Calculated properties

At the r²SCAN level, Pb2Be4Ir9La2 (P6/mmm, hexagonal) shows a density of 13.68 g/cm^3, a formation energy with respect to competing phases of 196 meV atom⁻¹, a cohesive energy Ec of 5.81 eV atom⁻¹ and a N(EF) of 0.48 per eV per atom.
At the HSEsol level, CsPbBr3 (P63/mmc) shows a computed VBM–CBM gap of 3.37 eV.
At the r²SCAN with independent particles and HSE06's gap, at long wavelengths level, Zn2CuCa2P3 (P6_3/mmc, hexagonal) (gap: HSE06, wavelength: 589, thickness: 500) shows an independent-particle refractive index in the long-wavelength limit of 3.09 and a zero-frequency birefringence at the independent-particle level of 0.097.
At the r²SCAN level, CoRb2S3 (C2/m, monoclinic) shows a total magnetic moment per atom of 0.00 μ_B/atom.
At the r²SCAN level, PtGdGe (P-6m2, hexagonal) shows a ΔHf of -1.14 eV atom⁻¹.
According to GW (G0W0 from HSE06), Li6NBr3 (I4/m) has a computed VBM–CBM gap of 4.61 eV.
Measurements on Ca(ClO4)2 (Pbca) find a formation enthalpy of -737 kJ/mol (298.15 K). Measurements on Ca(ClO4)2 (Pbca) find a volume of 13.46 Å³/atom (295 K, diffraction). At the GGA-PBEsol level, calcium perchlorate (Ca(ClO4)2) (Fddd, orthorhombic) (compare: mixture) shows a volume calculated with the PBEsol functional of 12.06 Å³ per atom and an E_form at the PBEsol level of -0.661 eV atom⁻¹.
At the r²SCAN level, Bi2Sn (P-3m1, trigonal) shows a density of 7.82 g/cm^3, a formation energy with respect to competing phases of 37 meV atom⁻¹, a cohesive energy Ec of 2.57 eV atom⁻¹ and a N(EF) of 0.09 per eV per atom.
At the r²SCAN level, Ac2MnTcO6 (Pmna) shows a largest site-resolved magnetic moment of 3.79 μB, a Js of 0.18 T, an abs(P(EF)) of 100 % and a lowest energy among non-FM spin configurations, referenced to FM of -39 meV per magnetic atom.
At the an optimally tuned hybrid (PBE-based) level, rutile TiO2 (P42/mnm) shows a computed direct–fundamental bandgap difference (optimally tuned hybrid functional) of 0.00 eV, a tuned amount of Fock exchange in the short range of 19.9 % and a quadratic spread of the Wannier function used to tune the functional of 1.16 Å².
According to HSE06, Ga2CuBiTe2 (I-4m2, tetragonal) has a ΔHf of -0.28 eV atom⁻¹.
At the the learned potential PET-MAD, at its own relaxed structure and not DFT's level, K2PdAs2 (Cmcm) shows a MLIP equilibrium volume V0 of 26.76 Å³ per atom, a formation energy of the structure optimised solely with a machine-learnt potential of -0.482 eV atom⁻¹ and a ML-predicted energy above hull at the ML-relaxed geometry of 147 meV atom⁻¹.